Calculated properties

HSE06@PBE run on MgZnO2 (Cm) finished: calculated energy gap = 3.7 eV [observed: Mg0.5Zn0.5O (alloy): band gap 4.5 eV (film, metastable solid solution)]
revPBE run on WAl5(10-10) (P6322, no. 182), 8.4 Å thick finished: calculated energy gap = 0.0 eV
PBE0@PBE run on sodium carbide(110) (I41/acd, no. 142), 9.5 Å thick finished: calculated energy gap = 5.3 eV
AM05 run on MgZnSe2(11-20) (P3m1, no. 156), 8.2 Å thick finished: calculated energy gap = 2.6 eV
PBE+D3(BJ) run on SiSSe (P3m1, no. 156), isolated sheet, 3 layers thick finished: calculated energy gap = 0.2 eV
PBE0@PBE run on tetragonal platinum monosulfide(101), 15.3 Å thick finished: calculated energy gap = 2.2 eV [observed: bulk PtS (tetragonal, B17, P42/mmc): optical gap 0.8 eV (polycrystal)]
DFT-HSE06 run on zinc-blende titanium monocarbide (F-43m, no. 216) finished: calculated energy gap = 1.1 eV
WC run on TaVC2(110) (P4/mmm, no. 123), 8.6 Å thick finished: calculated energy gap = 0.0 eV
HSE06@PBE run on Cd2HgTe3(100) (I-4m2, no. 119), 4.7 Å thick finished: calculated energy gap = 2.2 eV
DFT-PBE run on GeSiO4 (P-421m), (001) surface, 11.2 Å film finished: calculated energy gap = 1.0 eV
DFT-PBE run on AlInP2 (P-4m2, no. 115) finished: calculated energy gap = 1.6 eV [observed: Al0.5In0.5P (alloy, F-43m): smallest direct gap 2.61 eV (film, 6e+17 carriers per cm³, p-type cladding layer in laser structure, photoreflectance)]
HSE06@PBE run on Cd2ZnSSe2(100) (I-4m2, no. 119), 8.4 Å thick finished: calculated energy gap = 2.4 eV
PBE+D3(BJ) run on InAlGa2P4 (Cm, no. 8) finished: calculated energy gap = 1.2 eV
DFT-HSE06 run on TiSiC2(11-20) (P3m1, no. 156), 8.0 Å thick finished: calculated energy gap = 1.6 eV
DFT-PBE run on LuGaO3 (R3c, no. 161) finished: calculated energy gap = 3.5 eV
DFT-r2SCAN run on rhombohedral aluminium carbide(11-20), 6.6 Å thick finished: calculated energy gap = 1.7 eV [observed: bulk Al4C3 (R-3m): band gap 2.3 eV (single crystal, optical absorption)]
DFT-PBE run on rock-salt lithium bromide(001), 8.3 Å thick finished: calculated energy gap = 4.8 eV [observed: bulk LiBr (rock salt, Fm-3m): band gap 7.6 eV (mostly low-temperature values)]
PBE0@PBE run on Mg7ZnS8 (P3m1, no. 156) finished: calculated energy gap = 4.9 eV
MS2 run on Sc3CuS3TeSe (P-6, no. 174) finished: calculated energy gap = 1.3 eV
DFT-PBE run on Ba6SiGeI4(010) (Fdd2, no. 43), 7.1 Å thick finished: calculated energy gap = 0.5 eV
vdW-DF-cx run on HfZr2Ti3H6 (Pm, no. 6) finished: calculated energy gap = 0.0 eV
AM05 run on Cd2NF(11-20) (R-3m, no. 166), 5.2 Å thick finished: calculated energy gap = 0.0 eV [observed: bulk Cd2NF (alloy, Fm-3m): optical gap 2.48 eV (298 K, UV-vis diffuse reflectance)]
PBE0@PBE run on wurtzite tin carbide(11-20), H-passivated thin film, t = 5.3 Å finished: calculated energy gap = 4.6 eV
DFT-HSE06 run on magnesium aluminum hydride (P-3m1, no. 164) finished: calculated energy gap = 5.8 eV